When wurtzite mercury(II) selenide (space group P6_3mc) is calculated with DFT-PBE (remark: without LO-TO splitting), the highest zone-center phonon frequency is 163 cm-1. When HgSe (F-43m) is measured, the highest zone-centre phonon is 132 cm⁻¹ (far-infrared reflectivity).

When TlPbI3 (thallium lead triiodide) (space group Pm-3m) (at a pressure of 6 GPa) is calculated with MS2 (remark: without LO-TO splitting), the highest zone-center phonon frequency is 156 cm-1.

We ran DFT-PBEsol on InAlPAs (space group R3m) (+3% (0001) biaxial strain, out-of-plane dimension fixed) (remark: without LO-TO splitting) and found that its highest zone-center phonon frequency is 343 cm-1.

When FeCo3Ni (space group Cm) is calculated with PET-OMat-S (machine-learned potential) (remark: without LO-TO splitting), the highest zone-center phonon frequency is 266 cm-1.

When NaMgAs (space group P4/nmm) ((001) plane strained biaxially by +1.2%) is calculated with DFT-PBE (remark: without LO-TO splitting), the highest zone-center phonon frequency is 297 cm-1.

We ran DFT-PBE on SiSn (space group C2/c) (+0.5% biaxial strain in the (001) plane) (remark: without LO-TO splitting) and found that its highest zone-center phonon frequency is 454 cm-1.

When Li2ZnCdP2 (space group P-4m2) is calculated with DFT-PBE (remark: without LO-TO splitting), the highest zone-center phonon frequency is 364 cm-1.

When ZrTi3Si4 (space group Pmm2) is calculated with PET-OMat-S (machine-learned potential) (remark: without LO-TO splitting), the highest zone-center phonon frequency is 386 cm-1.

When In4Sb3P (space group P-43m) is calculated with PET-OMAD-S (machine-learned potential) (remark: without LO-TO splitting), the highest zone-center phonon frequency is 277 cm-1.

We ran SevenNet-0 (machine-learned potential) on Mn6AgZnN2 (space group P4/mmm) (remark: without LO-TO splitting) and found that its highest zone-center phonon frequency is 555 cm-1.

We ran SevenNet-0 (machine-learned potential) on In4P2AsSb (space group P-42m) (remark: without LO-TO splitting) and found that its highest zone-center phonon frequency is 271 cm-1.

When TaSi2CGe2 (space group P3m1) is calculated with PET-OMat-S (machine-learned potential) (remark: without LO-TO splitting), the highest zone-center phonon frequency is 742 cm-1.

We ran DFT-PBEsol on CuAlTe2 (space group P3m1) (at 4 GPa) (remark: without LO-TO splitting) and found that its highest zone-center phonon frequency is 366 cm-1.

When InCuO (space group P2/c) is calculated with MACE-MPA-0 (machine-learned potential) (remark: doubtful: it relaxed to a cell whose proportions differ from the given one's by over 8%; without LO-TO splitting), the highest zone-center phonon frequency is 604 cm-1.

When hcp yttrium (space group P6_3/mmc) ((0001) plane strained biaxially by +1.2%) is calculated with MEAM (force field) (remark: without LO-TO splitting), the highest zone-center phonon frequency is 137 cm-1.

We ran PET-OMat-S (machine-learned potential) on wurtzite indium mononitride (+0.75% [1-100] uniaxial strain) (remark: without LO-TO splitting) and found that its highest zone-center phonon frequency is 535 cm-1. Experimentally, InN (F-43m) has a highest zone-centre phonon of 457 cm⁻¹ (film, Raman scattering).